## ZrW2O8 (P213), on the r2SCAN structure
r2SCANh results
calculated least direct gap: 5.07 eV
lab value: band gap 4.0 eV

## karrooite (MgTi₂O₅)
PBE0 results
formation energy: -3.17 eV/atom
lab value: formation enthalpy -2509 kJ/mol (298 K, NIST-JANAF thermochemical tables)

## HoRh (Pm3̄m)
DFT-PBE results
volume: 19.8 Å³/atom
lab value: volume 19.44 Å³/atom (diffraction)

## Cu2MnIn (Fm-3m)
DFT-r2SCAN results
magnetic moment: 1.00 μB/atom
lab value: saturation moment per atom 1.01 μB (L2_1 (Heusler), per Mn atom, from saturation magnetisation at 0 K, magnetic measurements)

## ferroelectric NaNO₂
vdW-DF2 results
remark: without LO-TO splitting
highest zone-center phonon: 1245 cm-1
lab value: highest zone-centre phonon 1320 cm⁻¹ (ferroelectric, 298 K, A1 internal mode nu1, only TO modes listed)

## NaYbP2S6 (P-1)
DFT-r2SCAN results
cohesive energy: 3.73 eV per atom

## NaCl-type YbAs
SCAN results
spin moment of Yb: 0.00 μB
lab value: ordered moment 0.82 μB (for Yb)

## Zn3P2S8 (P-4n2)
revTPSS results
lattice constant a: 7.868 Å
lattice constant c: 9.021 Å
lab value: a = 7.823, c = 9.053 Å (diffraction)